Simulation summary

Formula, Space group, Case, expt., Theory, Remark, Result
Ga8TeSe7, "P3m1, trigonal", -, -, PET-OMat-S+D3(BJ) (machine-learned potential), -, lowest zone-center optical phonon frequency (negative if imaginary) 12.18 1/cm
hafnium niobium nitride (HfNbN2), "P-6m2, hexagonal", -, -, rev-vdW-DF2, -, density of electronic states g(E) within roughly 0.2 eV on either side of the Fermi level 0.499 states/eV per atom; mean Fermi velocity ⟨vF⟩ 5.469 10⁵ m/s
BN, "P6_3/mmc, hexagonal", -, -, r2SCAN meta-GGA, -, average electron effective mass 0.58 m₀
WReS4, Pm, -, -, PET-MAD-S 1.6 (machine-learned potential), doubtful: it includes the strain energy of another functional's geometry, enthalpy of formation -0.71 eV atom⁻¹
TiSi2C2Sn, P3m1, at 8 GPa, -, vdW-DF, -, density of electronic states g(E) within roughly 0.2 eV on either side of the Fermi level 0.402 states/eV per atom; largest local spin magnetic moment μ_spin 0.113 μ_B
kyanite (Al2SiO5), -, "+3% [001] uniaxial strain, lateral dimensions fixed", -, DFT (PBE), -, ⟨dNN⟩ 1.745 angstrom; shortest O–neighbor distance in the first coordination shell 1.643 angstrom; longest O–X distance (X = first-shell neighbor) 2.036 angstrom
4H-SiC, -, -0.5% (10-10) biaxial strain, "unstrained SiC (4-layer polytype, P63mc): electronic permittivity = 6.56 (in the basal plane, long-wavelength limit of Cauchy fit to measured indices)", DFT (PBEsol), -, "lowest zone-center optical phonon frequency (negative if imaginary) 188.0 1/cm; relative permittivity εr (electronic contribution, averaged over directions) 7.187"
Fe5CuSe6, R-3, -, -, DFT (PBE), -, density of electronic states g(E) within roughly 0.4 eV on either side of the Fermi level 0.952 states/eV per atom; spin polarization around the Fermi energy -34.99 %; largest local spin magnetic moment μ_spin 2.643 μ_B
spinel MnTi2O4, -, -, "a = 8.6 Å (spinel, powder)", PBE+U, -, lattice parameter along the a axis 8.651 angstrom
intermetallic LaGa3, "Pm-3m, cubic", -, -, r2SCAN meta-GGA, -, enthalpy of formation -0.48 eV atom⁻¹
GeSi5N8, Pm, +1.6% biaxial strain in the (010) plane, -, MACE-MPA-0 (machine-learned potential), -, ΔE vs. the undeformed cell 8.481 meV atom⁻¹; average in-plane stress (σxx + σyy)/2 (tensile > 0) 7.642 GPa
magnesium mercury sulfide (MgHgS2), "R3m, rhombohedral", -, -, DFT (PBEsol), without LO-TO splitting, top zone-centre optical mode 328 1/cm
BC2N, "P222_1, orthorhombic", uniaxial [001] strain of -1%, -, DFT (PBEsol), -, ΔE vs. the undeformed cell 1.597 meV atom⁻¹; uniaxial stress (tension positive) -8.384 GPa
intermetallic NbRuCuAl, "Pmmm, orthorhombic", +2.4% (001) biaxial strain, -, LAK, -, density of electronic states g(E) within roughly 0.2 eV on either side of the Fermi level 0.436 states/eV per atom; mean Fermi velocity ⟨vF⟩ 5.512 10⁵ m/s
tungsten molybdenum nitride (WMoN2), "P3m1, trigonal", +0.75% (0001) biaxial strain, -, DFT (PBE), -, average volume per atom 10.3 Å³/atom
tungsten selenide (WSe3), "P4/ncc, tetragonal", -, -, GFN1-xTB (tight binding), doubtful: it relaxed to a cell whose proportions differ from the given one's by over 8%, average volume per atom 25.9 Å³/atom
V2Al5, P4/mbm, "+1% biaxial strain in the (001) plane, other dimensions held", -, LAK, -, density of electronic states g(E) within roughly 0.4 eV on either side of the Fermi level 0.520 states/eV per atom
In6GaPAs6, "R3m, rhombohedral", -, -, PET-OMat-S (machine-learned potential), -, enthalpy of formation -0.22 eV atom⁻¹
half-Heusler TiNiSn, -, -, "shear modulus = 67.5 GPa (half-Heusler, isotropic polycrystal, printed as c44, RUS), Young's modulus = 171.6 GPa", DFT (PBEsol), -, Voigt–Reuss–Hill shear modulus 75.44 GPa; E_VRH 191.9 GPa; C11 248.3 GPa; C12 86.51 GPa; C44 72.00 GPa
AgAlSSe, "R3m, rhombohedral", -, -, DFT (PBE), -, enthalpy of formation -0.55 eV atom⁻¹
TlGaSSe, P4/mmm, -, -, PET-OMat-S (machine-learned potential), -, C44 16.88 GPa; VRH Poisson's ratio 0.381; longitudinal wave speed cL in a polycrystal 3.170 km/s; shear sound speed (polycrystalline) 1.389 km/s; θD from elastic constants 162.8 K
PbGe, P63mc, -, -, DFT (PBEsol), doubtful, mean Fermi velocity ⟨vF⟩ 4.847 10⁵ m/s
aluminum oxide (Al4O3), "P2_1/m, monoclinic", -, -, DFT-LDA, -, computed band-gap energy 0.00 eV
Hf2SnSiO8, I-4m2, "+3% biaxial strain in the (001) plane, other dimensions held", -, DFT (PBE), -, ΔE vs. the undeformed cell 26.05 meV atom⁻¹; average in-plane stress (σxx + σyy)/2 (tensile > 0) 10.49 GPa
lithium scandium fluoride (LiScF4), "R-3m, rhombohedral", -, -, DFT (PBE), doubtful, directional harmonic mean hole mass ⟨1/mh*⟩⁻¹ 2.550 m₀
BiSbSTe2, "R3m, rhombohedral", -, -, PET-OMat-S+D3(BJ) (machine-learned potential), -, lowest zone-center optical phonon frequency (negative if imaginary) 48.28 1/cm
MoTiSe3Te, "P2_1/m, monoclinic", -, -, r2SCAN+rVV10, -, density of electronic states g(E) within roughly 0.4 eV on either side of the Fermi level 0.290 states/eV per atom
platinum germanide (PtGe), "P-3m1, trigonal", -, PtGe (Pnma): formation enthalpy = -91 kJ/mol (by direct synthesis calorimetry), PET-MAD-S 1.6 (machine-learned potential), -, enthalpy of formation -0.15 eV atom⁻¹
Re, "Fm-3m, cubic", -, "Re (P63/mmc): Young's modulus = 462 GPa (298 K); Re (hexagonal, P63/mmc): shear modulus = 178 GPa", DFT (PBEsol), -, density of electronic states g(E) within roughly 0.2 eV on either side of the Fermi level 0.855 states/eV per atom; mean Fermi velocity ⟨vF⟩ 7.346 10⁵ m/s; Voigt–Reuss–Hill shear modulus 194.9 GPa; E_VRH 501.6 GPa; C11 592.4 GPa; C12 291.2 GPa
yttrium titanium cobalt hydride (YTi2CoH6), "Amm2, orthorhombic", -, -, r2SCAN meta-GGA, doubtful: it includes the strain energy of another functional's geometry, enthalpy of formation -0.30 eV atom⁻¹
SnGe2Si5, "P3m1, trigonal", under 4 GPa, -, r2SCAN meta-GGA, -, density of electronic states g(E) within roughly 0.2 eV on either side of the Fermi level 0.105 states/eV per atom
potassium silver aluminum chloride (K2AgAlCl6), "Fm-3m, cubic", "+1.6% (001) biaxial strain, out-of-plane dimension fixed", -, GLLB-SC, doubtful, directional harmonic mean hole mass ⟨1/mh*⟩⁻¹ 1.100 m₀